Computed values

calcite-type aluminum orthoborate
functional: DFT (PBE)
lattice constant a: 4.506 Å
lattice constant c: 13.90 Å
measured: a = 4.464, c = 13.745 Å (diffraction)

tantalum pentoxide (100) (Pmmn), 7.7 Å film
functional: HSE06@PBE
theoretical smallest direct gap: 5.195 eV
measured: bulk Ta2O5 (Amm2): band gap 4.0 eV (powder, diffuse reflectance)

In3N2As (Imm2)
functional: DFT (PBEsol)
formation energy: 0.04 eV per atom

Ti2InC MAX phase (11-20), 7.8 Å film
functional: r2SCAN meta-GGA
remark: doubtful: it includes the strain energy of another functional's geometry
surface energy: 2.38 J/m²